According to EAM (force field), Pt3Co7Fe2 (No. 8) (-3% biaxial strain in the (001) plane) has an average volume per atom of 11.5 Å3/atom.
According to r2SCAN, Au3Ni4In2 (C2/m) (-1% biaxial strain in the (001) plane) has an average volume per atom of 14.7 Å3/atom.
At the HSE03 level, MoSrS3 (No. 221) (at 6 GPa) shows an average volume per atom of 20.1 Å3/atom.
According to r2SCAN, PbInZn4Si2As8 (No. 38) (-1% uniaxial strain along [010]) has an average volume per atom of 23.4 Å3/atom.
According to r2SCAN, Mn4GaC2As (P-6m2) (at 4.5 GPa) has an average volume per atom of 11.1 Å3/atom.
According to HSE06, ZnHg2PbTe4 (No. 115) has an average volume per atom of 36.5 Å3/atom.
At the PBEsol level, Bi2Ag2LiRb3 (No. 6) shows an average volume per atom of 35.2 Å3/atom.
Experimentally, unstrained Ga2Se2Te (I41md) has a volume of 28.26 Å³/atom (diffraction). At the MS-PBEl level, Ga2Se2Te (No. 109) (-0.5% biaxial strain in the (100) plane) shows an average volume per atom of 30.0 Å3/atom.
At the MS-PBEl level, CuMnCeGe2 (No. 119) shows an average volume per atom of 17.8 Å3/atom.
At the OFR2 level, Al7CdSr2 (No. 115) shows an average volume per atom of 22.2 Å3/atom.
According to LDA, Rb2TeO4 (I4/mmm) has an average volume per atom of 15.2 Å3/atom.
According to PET-OMat-S (machine-learned potential), ordered Mg0.5Zn0.5O (No. 8) has an average volume per atom of 12.3 Å3/atom.